Simulation summary

| Formula | Symmetry | Case | Method | Remark | Result | experimental value |
|---|---|---|---|---|---|---|
| CdZn2O3 | P3m1 | - | DFT (r2SCAN) | - | computed lowest direct bandgap 0.391 eV | - |
| Ba4CaTe5 | I4/mmm | +1.6% biaxial strain in the (110) plane | TASK | - | computed lowest direct bandgap 2.965 eV | - |
| trigonal AgC₂N₃ | P3₁21 | +4.5% [0001]/[11-20] shear strain | WC | - | computed lowest direct bandgap 3.135 eV | - |
| orthorhombic SnGeO₄ | Cmmm | - | hybrid DFT (HSE06) | - | computed lowest direct bandgap 3.054 eV | - |
| LiBSe2 | I-42d | at 1.5 GPa | DFT (LDA) | - | computed lowest direct bandgap 1.946 eV | - |
| tetragonal Al₂GeS | I-42d | - | PBEsol+D3(BJ) | - | computed lowest direct bandgap 1.447 eV | - |
| monoclinic CdHgZnS₃ | Cm | - | WC | - | computed lowest direct bandgap 0.572 eV | - |
| K2HfH6 | P-62m | +1.5% biaxial strain in the (0001) plane | DFT (r2SCAN) | - | computed lowest direct bandgap 4.528 eV | - |
| orthorhombic Sr₂Ta₂O₇ | Cmcm | - | RS-DDH | - | computed lowest direct bandgap 5.170 eV | band gap 4.5 eV |
| beta-AgAlO₂ | - | - | r²SCAN+D4 | - | computed lowest direct bandgap 1.494 eV | - |
| P2Te5 | Fdd2 | - | DFT (LDA) | - | computed lowest direct bandgap 0.598 eV | - |
| monoclinic TlCdFBr₂ | P2₁/m | - | rVV10 | - | computed lowest direct bandgap 2.836 eV | - |
| tetragonal RbBr₂ | I4/mmm | - | hybrid DFT (HSE06) | - | computed lowest direct bandgap 3.334 eV | - |
| monoclinic InAl₃P₂Sb₂ | Cm | -1% (001) biaxial strain | hybrid DFT (HSE06) | - | computed lowest direct bandgap 1.701 eV; ΔE vs. the undeformed cell 1.940 meV atom⁻¹; average in-plane normal stress (+ tensile, − compressive) -1.216 GPa | - |
| 3R-MoSSe | - | at p = 2 GPa | TASK | - | computed lowest direct bandgap 1.789 eV | - |
| tetragonal B₃As₂Sb | I-4m2 | - | HSE03 | - | computed lowest direct bandgap 1.367 eV | - |
| triclinic OsSi₄P₄ | P1 | ε_[010] = -1.5%, uniaxial | hybrid DFT (HSE06) | - | computed lowest direct bandgap 2.589 eV | - |
| CsCaCO3F | P-6m2 | on the lattice of CsSrCO3F | DFT (LDA) | - | computed lowest direct bandgap 3.861 eV | - |
| triclinic ZnInGaTe₂S₂ | P1 | - | DFT-PBEsol | - | computed lowest direct bandgap 1.015 eV | - |
| Mg2ZnCdSe4 | Cm | +2% biaxial strain in the (010) plane | HISS | - | computed lowest direct bandgap 2.780 eV | - |
| tetragonal K₅PS | P4/mmm | - | hybrid DFT (HSE06) | - | computed lowest direct bandgap 1.255 eV | - |
| KTlS | P21/m | - | DFT (r2SCAN) | - | computed lowest direct bandgap 2.117 eV | - |
| alpha-Ga₂O₃ | - | ε_[1-100] = +3%, uniaxial | hybrid DFT (HSE06) | - | computed lowest direct bandgap 4.639 eV | unstrained Ga2O3 (α (corundum), R-3c): smallest direct gap 5.3 eV |
| CaF2 | Fm-3m | +1.12% shear strain between [001] and [110] | hybrid DFT (HSE06) | - | computed lowest direct bandgap 9.710 eV | unstrained CaF2 (Fm-3m): smallest direct gap 12.1 eV (far-UV reflectance) |
| tetragonal Rb₂NaNbO₄ | I-42m | - | sX-LDA | - | computed lowest direct bandgap 4.758 eV | - |
| SiSe2 | I-42d | - | hybrid DFT (HSE06) | - | computed lowest direct bandgap 3.567 eV | - |
| tetragonal CdSiN₂ | I-42d | at p = 4 GPa | M06-HF | - | computed lowest direct bandgap 10.44 eV | - |
| monoclinic AgAl₂O₃I | Cm | - | hybrid DFT (HSE06) | doubtful | computed lowest direct bandgap 0.329 eV | - |
| Ca3ZnO4 | I4/mmm | - | WC | - | computed lowest direct bandgap 2.855 eV | - |
| K2ThGeSeS3 | Pm | - | DD-r²SCANH+SOC | - | computed lowest direct bandgap 3.160 eV | - |
| tetragonal Cs₂SbOF₅ | I4mm | lattice parameters set to Cs₂BiOF₅ values | hybrid DFT (HSE06) | - | computed lowest direct bandgap 5.012 eV | - |
| trigonal AcScSeO₆ | P312 | - | r²SCAN+D3(BJ) | - | computed lowest direct bandgap 2.819 eV | - |